DFT results

Crystal  Symmetry  System  Method  Remark  Mean atomic volume [Å^3/atom]  observed
indium monoselenide  I4/mcm, no. 140  -  vdW-DF-C09  -  27.3  -
zinc metastannate  R32, no. 155  -  rigid-ion Morse (force field)  -  11.1  -
Al3O4  Imma, no. 74  pressurized to 6 GPa  GGA-PBE  -  9.5  -
cubic barium stannate  Pm-3m, no. 221  -  LDA  doubtful: the pseudopotential, basis or grid may have caused an error  13.8  volume 13.87 Å³/atom (diffraction)
Mo3SnS5Se3  P3m1  -2% uniaxial strain along [11-20]  PBE+D3(BJ)  -  19.0  -
NbSTe  P-6m2, no. 187  -  optB86b-vdW  -  22.5  -
Ta2NbCo9  P4/mmm, no. 123  uniaxially strained by -0.75% along [110]  SevenNet-0 (machine-learned potential)  -  12.1  -
ordered Zr0.25Ti0.75Si2  C222, no. 21  uniaxially strained by +2% along [100]  GGA-PBEsol  -  14.7  -